First-principles data

According to MACE-MPA-0 (machine-learned potential), SnGeSi (Cm) has a volume per atom of 25.8 Å³/atom.
Experimentally, HgS (P3221) has a bulk modulus of 19.4 GPa (powder, high-pressure X-ray diffraction to 20 GPa). According to rev-vdW-DF2, cinnabar (HgS) (P3₂21) has a B_0 of 23 GPa.
In the lab, Ni0.75Pd0.25 (alloy, Fm-3m) shows a saturation moment per atom of 0.59 μB. At the DFT (r2SCAN) level, Ni₃Pd (Fm3̄m) shows a magnetic moment per atom of 0.60 μ_B/atom.
According to DFT (PBEsol), Hf₂ZrVO₈ (Cmmm) has a ΔE_f of -3.21 eV per atom.
According to MACE-MPA-0 (machine-learned potential), ErTlTe₂ (R3̄m) has a volume per atom of 34.8 Å³/atom.
At the DFT (PBE) level, CaNiSi₂O₆ (C2/c) (+2% strain along the [001] axis, no transverse cell relaxation) shows an average nearest-neighbor distance of 1.749 angstrom, a smallest first-neighbour distance of silicon of 1.610 angstrom and a maximum first-shell Si–neighbour separation r_max of 1.706 angstrom.
According to SevenNet-l3i5 (machine-learned potential), Cu₃In₂AlO₆ (P3̄m1) (remark: without LO-TO splitting) has a highest Γ-point phonon frequency of 719 cm⁻¹.
At the DFT (PBEsol) level, VNb₂N₃ (C2/m) shows a volume per atom of 9.9 Å³/atom.
According to DFT (PBEsol), Sn3SiC4 (P-43m) has a volume per atom of 14.3 Å³/atom.
In the lab, unstrained SiC (cubic, F-43m) shows a smallest direct gap of 6.0 eV (300 K). According to DFT (PBEsol), 2H-SiC (-2.25% uniaxial deformation along [112̄0]) has a calculated lowest direct bandgap of 3.904 eV.
At the DFT (PBE) level, ZnSiN₂ (P6̄m2) shows a ΔE_f of 0.07 eV per atom.
At the DFT (r2SCAN) level, CdZn₂SeTe₂ (Cm) shows a density ρ of 5.606 g cm⁻³, an average nearest-neighbor distance of 2.563 angstrom, an a of 14.33 angstrom, a unit-cell parameter b of 4.302 angstrom, a c of 6.113 angstrom and a β (conventional cell) of 114.8 degrees.